## rhombohedral Cd₆Mg₂S₃Se₅ (R3m)
DFT-PBEsol results
crystal density: 6.063 g/cm³
avg. NN distance r_NN: 2.737 Å
a-axis lattice constant: 3.885 Å
c-axis length: 76.30 Å
avg. NN distance at the Mg site (6 neighbors): 2.694 Å

## rhombohedral ClILiNa (R3m)
HSE06@PBE results
calculated E_g (direct): 4.176 eV

## Nb2Se3Te (P3m1)
PBE+D3(BJ) results
electronic density of states near the Fermi level (within about 0.2 eV): 0.978 states/eV per atom

## monoclinic Al₂In₃N₆Y (Cm)
DFT-PBE results
calculated bandgap energy: 0.85 eV

## GaSe, sheet, +0.75% biaxial strain in its plane
SCAN results
conduction band minimum below the vacuum level: 3.81 eV

## tetragonal zirconium(IV) silicate (ZrSiO₄) (I4₁/amd)
PBE0@PBE results
calculated E_g (direct): 7.975 eV

## tetragonal MnO₆OsSr₂ (I4/m)
DFT-r2SCAN results
net spin moment: 0.24 Bohr magnetons per atom

## orthorhombic ferrous disulfide, under uniaxial strain of +1.6% in the [001] direction
DFT (LDA) results
average volume per atom: 12.9 Å3/atom
measured: unstrained FeS2 (Pnnm): volume = 13.61 Å³/atom (diffraction)

## trigonal Si₃Sn (P3)
DFT-PBE results
harmonic mean of the directional hole effective masses: 0.189 m_e

## trigonal MoO₉W₂ (P3̄m1), under uniaxial strain of +3% in the [0001] direction
DFT-r2SCAN results
a-axis lattice constant: 5.320 Å
c-axis length: 6.784 Å
crystal density: 6.067 g/cm³
avg. NN distance r_NN: 1.905 Å
shortest Mo–neighbor distance in the first coordination shell: 1.902 Å
first-shell Mo bond distance (max.): 1.902 Å

## hexagonal MoS₈W₃ (P6̄m2)
r²SCAN+rVV10 results
average volume per atom: 18.1 Å3/atom

## rhombohedral AlBIn₂O₆Zr (R3m)
MACE-MPA-0 (machine-learned potential) results
softest optical mode frequency at q = 0 (negative if unstable): -66.64 cm^-1

## cubic manganese ditelluride (MnTe₂) (Pa3̄)
DFT (LDA) results
remark: doubtful: it includes the strain energy of another functional's geometry
formation enthalpy: -0.01 eV/atom
measured: formation enthalpy = -125 kJ/mol, or -0.431 eV per atom (at 298 K, from electromotive forces at 300–450 K)

## rhombohedral CoLiOSe (R3m), at p = 6 GPa
DFT-r2SCAN results
calculated E_g (direct): 1.255 eV

## orthorhombic O₅TiW (Amm2), -1.5% isotropic strain within the (010) plane
DFT (LDA) results
remark: doubtful: the cells may differ in a second way, such as a distortion that only some of them made, so their differences needn't come from the stated change
strain energy: 5.639 meV/atom
mean in-plane stress σ_∥ (positive = tensile): -4.618 GPa

## Ru2Rh3Co3 (P3m1), +1% biaxial strain in the (0001) plane
PET-OMat-S (machine-learned potential) results
average volume per atom: 13.2 Å3/atom

## HfS2, sheet, on the lattice of HfSe2
DFT-PBE results
avg. NN distance r_NN: 2.584 Å
vertical height h between the lowest and highest atoms: 2.784 Å
avg. NN distance at the S site (3 neighbors): 2.584 Å

## InAl2NAs2 (I-4m2)
DFT-PBE results
formation enthalpy: -0.33 eV/atom

## cubic MnPd₃ (Pm3̄m)
DFT (LDA) results
crystal density: 11.22 g/cm³
avg. NN distance r_NN: 2.695 Å
a-axis lattice constant: 3.811 Å
avg. NN distance at the Pd site (12 neighbors): 2.695 Å

## Hf4TiCN4 (R3m), -1.5% biaxial strain in the (0001) plane
DFT-PBEsol results
strain perpendicular to the (0001) plane: 1.210 %

## rocksalt silver monochloride, +1.5% isotropic strain within the (110) plane
DFT-PBE results
average volume per atom: 22.2 Å3/atom
measured: unstrained AgCl (Fm-3m): volume = 21.33 Å³/atom (diffraction)

## trigonal N₆NbTi₂W₃ (P3m1), at p = 10 GPa
DFT-r2SCAN results
a-axis lattice constant: 2.842 Å
c-axis length: 16.83 Å
crystal density: 11.62 g/cm³
avg. NN distance r_NN: 2.146 Å
shortest Ti–neighbor distance in the first coordination shell: 2.107 Å
first-shell Ti bond distance (max.): 2.110 Å

## CsVRe2O8 (P-3m1)
DFT-r2SCAN results
net spin moment: 0.33 Bohr magnetons per atom

## orthorhombic Al₂B₂N₃P (Pmm2), at p = 2 GPa
SCAN results
harmonic mean of the directional hole effective masses: 0.846 m_e

## hexagonal MoN₂V (P6₃/mmc), P3̄m1 configuration, 25% heteroatomic pairs
PET-MAD-S 1.6 (machine-learned potential) results
energy relative to the P3m1 ordering with 12% unlike pairs: 14.61 meV/atom

## trigonal SSeW (P3m1)
GFN1-xTB (tight binding) results
average volume per atom: 17.9 Å3/atom

## tetragonal CdMgTe₂ (P4̄m2), under uniaxial strain of -1.6% in the [001] direction
DFT-PBE results
average volume per atom: 35.2 Å3/atom

## Mg5Cd2O7 (C2/m), -3% biaxial strain in the (001) plane
DFT-HSE06 results
calculated bandgap energy: 3.34 eV

## KNbCl6 (F-43m), +0.8% biaxial strain in the (001) plane
PBE+D3(BJ) results
remark: without LO-TO splitting
highest Γ-point phonon frequency: 361 cm^-1

## moly disulfide (MoS₂), sheet, uniaxial strain ε_xx = +1%, x ∥ shortest lattice vector
RPBE results
ionization potential (IP): 5.81 eV

## orthorhombic BaO₆SnZr₂ (Pmm2)
SevenNet-l3i5 (machine-learned potential) results
incompressibility: 112 GPa

## monoclinic PtS₃Se₃Sn₂ (Cm)
HSE06@PBE results
calculated bandgap energy: 1.61 eV